Calculations on Ba2 Cu1 Ga4 Ir1 (Amm2, No. 38) (on the lattice of Ba2IrCuAl4) with DFT-r2SCAN yield a density of states within about 0.2 eV of the Fermi energy of 0.521 states/eV per atom.
Calculations on Cu4 Sc3 (I4/mmm, No. 139) with MACE-MPA-0 (machine-learned potential) yield a Hill shear modulus of 40.63 GPa, an E$_{VRH}$ of 104.1 GPa, an elastic stiffness constant C$_{11}$ of 112.9 GPa, an elastic stiffness constant C$_{12}$ of 67.95 GPa, an elastic stiffness constant C$_{13}$ of 58.78 GPa and an elastic stiffness constant C$_{33}$ of 117.7 GPa.
Calculations on ordered Sc$_{0.75}$Al$_{0.25}$N (C2/m, No. 12) with DFT-PBEsol yield a total energy with respect to the P2/m-ordered phase of -8.443 meV atom⁻¹.
With rev-vdW-DF2, we obtain for Au1 Cl1 S2 (C222$_{1}$, No. 20) (remark: doubtful) a directionally averaged hole effective mass (harmonic mean) of 0.769 m_e.
With LAK, we obtain for Cr1 Fe1 H1 (Pmma, No. 51) (+1.5% biaxial strain in the (100) plane, other dimensions held) a density of states within about 0.2 eV of the Fermi energy of 0.735 states/eV per atom.
With DFT-r2SCAN, we obtain for Au1 Cu1 Pd4 Sn2 (Pmmm, No. 47) a lattice parameter a of 3.946 Å, a b-axis length of 4.002 Å, a c of 8.195 Å, a crystal density of 11.85 g/cm³, an average nearest-neighbor distance ⟨d$_{NN}$⟩ of 2.780 Å and a shortest bond length from Sn to its first coordination sphere of 2.764 Å.
Calculations on LaPtSbO6 (P-31m) with revM06 (remark: doubtful: it includes the strain energy of another functional's geometry) yield a total energy with respect to the P312-ordered phase of 57.59 meV atom⁻¹.
With r2SCAN+D3(BJ), we obtain for Br4 C1 (I$\bar{4}$2m, No. 121) (at 2 GPa) a directionally averaged hole effective mass (harmonic mean) of 1.116 m_e.
With PET-MAD-S 1.6+D3(BJ) (machine-learned potential), we obtain for AlAgMo2O8 (P-3m1) a lowest zone-center optical phonon frequency (negative if imaginary) of -57.20 cm-1.
With DFT-r2SCAN, we obtain for S1 Sn1 Sr3 (Pm$\bar{3}$m, No. 221) a lattice parameter a of 5.641 Å, a crystal density of 3.826 g/cm³ and an average nearest-neighbor distance ⟨d$_{NN}$⟩ of 3.054 Å.
Calculations on Ag1 Bi1 In1 (R3m, No. 160) with DFT-PBEsol (remark: doubtful) yield a mean Fermi velocity ⟨v$_{F}$⟩ of 9.905 10⁵ m/s.
Calculations on C$_{10}$H$_{6}$Se$_{2}$ (P$\bar{1}$, No. 2) (at 1.5 GPa) with HSE06+D3 yield a theoretical E$_{g}$ (direct) of 2.989 eV and a directionally averaged hole effective mass (harmonic mean) of 1.714 m_e.
With DFT-HSE06, we obtain for B1 Zr1 (Pnma, No. 62) a density of states within about 0.2 eV of the Fermi energy of 0.403 states/eV per atom, a Hill shear modulus of 160.7 GPa, an E$_{VRH}$ of 376.0 GPa, a VRH Poisson's ratio of 0.170, a polycrystalline longitudinal elastic wave velocity v$_{l}$ of 8.011 km s⁻¹ and a speed of sound (shear waves, polycrystal) of 5.050 km s⁻¹.
With rVV10, we obtain for C2 N2 Se3 (Pnma, No. 62) a bulk elastic modulus of 14 GPa.
With DFT (LDA), we obtain for double perovskite Ba2CdWO6 a theoretical E$_{g}$ (direct) of 3.353 eV.
Calculations on ordered EuMg$_{0.5}$Zn$_{0.5}$Al$_{3}$ (C222, No. 21) (-1.5% biaxial strain in the (100) plane) with DFT-HSE06 yield a magnetization M of 1.41 μ_B/atom.
With DFT-PBEsol, we obtain for P2 Pt1 U1 (P4/nmm, No. 129) a lowest zone-center optical phonon frequency (negative if imaginary) of 49.41 cm-1.
With rigid-ion Morse (force field), we obtain for CaTiO3 (P4/mbm) a volume per atom of 11.3 Å3/atom. Experiment gives CaTiO3 (Pnma) a volume of 11.18 Å³/atom (diffraction).
Calculations on BaLa2Nb2O9 (I4/mmm) with r2SCAN+D3(BJ) yield an electron effective mass of 0.46 m_e.
Calculations on Rb2 S4 Sr1 Zn2 (C2/m, No. 12) (on the lattice of Cs2SrZn2S4) with DFT-PBEsol yield a Hill shear modulus of 12.31 GPa, an E$_{VRH}$ of 30.47 GPa, a VRH Poisson's ratio of 0.238, a polycrystalline longitudinal elastic wave velocity v$_{l}$ of 3.186 km s⁻¹ and a speed of sound (shear waves, polycrystal) of 1.868 km s⁻¹.
With DFT-PBEsol, we obtain for ordered Ba$_{0.5}$Sr$_{0.5}$NiSn (Cm, No. 8) a density of states within about 0.2 eV of the Fermi energy of 0.554 states/eV per atom.
With DFT-PBEsol, we obtain for PrAuO3 (R-3c) (on the lattice of PrCuO3) an average nearest-neighbor distance ⟨d$_{NN}$⟩ of 2.027 Å and a mean bond length between the Au site and its 6 nearest neighbours of 1.999 Å.
With DFT-r2SCAN, we obtain for Bi1 N1 S2 U2 (P$\bar{4}$m2, No. 115) a heat of formation of -0.91 eV per atom.
With DFT-PBEsol, we obtain for Bi2 O1 Sr5 Te1 (P4/mmm, No. 123) (on the lattice of Sr5Bi2OSe) a theoretical band gap of 0.64 eV.